Calculated properties

We ran r2SCAN on Nd3NiAlS7 (neodymium nickel aluminum sulfide) [P63] and found that its Curie-Weiss temperature Θ_CW (4f moments not included) is -93 K.
When Ca2CuFeO3Se [P4/nmm] is calculated with r2SCAN+SOC, the iron orbital moment m_orb for S ∥ c is 0.016 μ_B and the Fe orbital magnetic moment (spin quantization axis along [110]) is 0.017 μ_B.
We ran HSE06+SOC on Ba3SrBi2O9 [P-3m1] and found that its intrinsic carrier concentration n_i at T = 900 K is 1.6e+16 per cm³.
When electron carriers in BaInGeF [P4/nmm] is calculated with HSE06+SOC, the thermopower S with 1e+18 carriers/cm³ at room temperature is -3 μV K⁻¹ and the thermopower S with 1e+19 carriers/cm³ at room temperature is -3 μV K⁻¹.
When holes in CaAuP [P63/mmc] is calculated with HSE06+SOC, the thermopower S with 1e+18 carriers/cm³ at 900 K is -41 μV K⁻¹, the thermopower S with 1e+19 carriers/cm³ at 900 K is -28 μV K⁻¹ and the thermopower S with 1e+20 carriers/cm³ at 900 K is 73 μV K⁻¹.
When Rh2S3 [Pbcn] (on the r2SCAN structure) is calculated with evGW0, the computed direct gap E_g^dir is 0.84 eV. Measurements on Rh2S3 (Pbcn) find a band gap of 0.8 eV (300 K, thermal activation).
When the Cu-Ga compound Cu3Ga [I4/mmm] is calculated with r2SCAN, the energy of the lowest plasmon mode is 15.31 eV and the hyperbolic bandwidth is 0.00 eV.
When NpGeI6 [C2/m] is calculated with r2SCAN+rVV10, the distance to the convex hull is 81 meV/atom.
When Ca2HgUS6 (calcium mercury uranium sulfide) [R3] is calculated with r2SCAN+rVV10, the principal EFG component V_zz at the Hg site is 55.5 ×10²¹ V/m², the quadrupole asymmetry parameter for mercury is 0.00, the absolute value of the nuclear quadrupole coupling constant of mercury is 519 MHz and the frequency of the uppermost Hg NQR line is 259 MHz.
When the hexagonal Tm(0001)/rhombohedral GaF3(0001) interface is calculated with r2SCAN+rVV10 with HSE06 band edges (remark: this method failed a lab check: a barrier's change between two metals on one substrate; 4f levels left out), the n-type Schottky barrier height is 0.23 eV.
When the Mössbauer hyperfine parameters of 193Ir in BiHfIrO6 (bismuth hafnium iridium oxide) [P-31c] is calculated with r2SCAN, the Ir Mössbauer ΔE_Q is 1.30 mm/s, the principal EFG component V_zz at the Ir site is 8.40 ×10²¹ V/m² and the quadrupole asymmetry parameter for iridium is 0.00.
When the Mn-Ni-Pd compound MnNi2Pd8 [C2/m] is calculated with r2SCAN+SOC, the Mn orbital magnetic moment (spin quantization axis along [0.12 0 1]) is 0.016 μ_B, the Ni orbital magnetic moment (spin quantization axis along [0.12 0 1]) is 0.085 μ_B, the orbital moment μ_L of Mn for b-axis magnetisation is 0.016 μ_B and the orbital moment μ_L of Ni for b-axis magnetisation is 0.077 μ_B.
We ran r2SCAN+rVV10 on AuF2 (gold fluoride) [Cmce] and found that its principal EFG component V_zz at the Au site is -7.80 ×10²¹ V/m², its quadrupole asymmetry parameter for gold is 0.45, its absolute value of the nuclear quadrupole coupling constant of gold is 103 MHz and its frequency of the uppermost Au NQR line is 53.3 MHz.
We ran r2SCAN with HSE06's shift on amorphous Sb17Se73S10 and found that its computed Tauc-plot optical bandgap is 1.544 eV and its real part of the refractive index at 1550 nm is 2.746.
When I-42m Zr3GeO8(001) on P-3m1 CaCd2P2(0001) is calculated with r2SCAN+rVV10, the interface dipole potential is -0.29 eV.
We ran r2SCAN with HSE06 band edges on Sc on Y's site in Y3ScO6 [Ia-3] (in the growth that favours it most) and found that its defect formation energy ΔH_D,q (q = +1, E_F = E_V) is -0.59 eV and its defect formation energy ΔH_D,q (q = 0, E_F = E_V) is 0.17 eV.
When LuOI [P4/nmm] is calculated with r2SCAN+rVV10 and r2SCAN, the polaron-renormalized hole effective mass is 1.9 m₀.
We ran r2SCAN+rVV10 on the Mössbauer hyperfine parameters of 197Au in Cs3KAu2H6 (cesium potassium gold hydride) [P-3m1] and found that its Au Mössbauer ΔE_Q is 10.36 mm/s, its principal EFG component V_zz at the Au site is 97.7 ×10²¹ V/m² and its quadrupole asymmetry parameter for gold is 0.00.
We ran r2SCAN on Sr2Ni3IrGe4 (strontium nickel iridium germanide) [P-4m2] and found that its principal EFG component V_zz at the Ir site is -0.63 ×10²¹ V/m² and its quadrupole asymmetry parameter for iridium is 0.00.
When the La-Fe-Ga-Al compound LaFeGaAl2 [P4/mmm] is calculated with r2SCAN+SOC, the magnetocrystalline anisotropy energy per unit volume is 0.088 MJ/m³ and the magnetocrystalline anisotropy energy is 0.053 meV per magnetic atom.
We ran HSE06+SOC on p-type carriers in Na2CuP (sodium copper phosphide) [Cmcm] and found that its max. power factor/τ (T = 300 K) is 12 ×10¹⁰ W/(m K² s), its max. power factor/τ (T = 600 K) is 31 ×10¹⁰ W/(m K² s) and its max. power factor/τ (T = 900 K) is 50 ×10¹⁰ W/(m K² s).
We ran r2SCAN on Cs3FeO3 (cesium iron oxide) [P21/c] and found that its Curie–Weiss temperature is -233 K.
When the Mössbauer hyperfine parameters of 193Ir in Fe-Ir-Cu-Ga compound FeIr4CuGa2 [P4/mmm] is calculated with r2SCAN, the Ir Mössbauer ΔE_Q is 0.41 mm/s, the principal EFG component V_zz at the Ir site is 2.59 ×10²¹ V/m² and the quadrupole asymmetry parameter for iridium is 0.39.
When Ag2MnTeO6 [R3] (at 600 K) is calculated with r2SCAN+U, the median group velocity of heat-carrying phonons along the direction of lowest thermal conductivity is 2.4 km/s.
When LaGaN [Cmcm] is calculated with r2SCAN, the elastic anisotropy index Aᵁ is 2.9.
When the Co-Ru-Zn-Sn compound CoRuZnSn [F-43m] is calculated with r2SCAN+SOC, the Sn orbital magnetic moment (spin quantization axis along [1 −1 1]) is -0.002 μ_B and the Sn orbital magnetic moment (spin quantization axis along [110]) is 0.002 μ_B.
When a neutral Ir vacancy in Ca5Ir3O12 [P-62m] (Ir-rich) is calculated with r2SCAN (remark: ends as Ca on Ir's site, 3.9 Å from a vacancy of Ca), the change in net magnetisation is 1 μ_B.
We ran r2SCAN on NiPd7 [Fm-3m] and found that its density of states at the Fermi level is 1.14 per eV per atom.
When Ia-3 In2O3(100) on P3121 GeO2(10-11) is calculated with r2SCAN+rVV10, the separation work is 1.42 J/m² and the interface dipole potential is 0.87 eV.
When WIr3 on InGaAs2(110) is calculated with r2SCAN with HSE06 band edges (remark: this method failed its lab check), the n-type Schottky barrier height is -0.41 eV.
When a random substitutional alloy of CuAl0.107B0.893Se2 [I-42d] is calculated with HSE06, the computed bowing parameter b of the energy gap is -0.05 eV.
When Ti3Ni2IrGa3 [P-62m] is calculated with r2SCAN, the principal EFG component V_zz at the Ir site is 29.8 ×10²¹ V/m², the quadrupole asymmetry parameter for iridium is 0.00, the absolute value of the nuclear quadrupole coupling constant of iridium is 587 MHz and the frequency of the uppermost Ir NQR line is 294 MHz.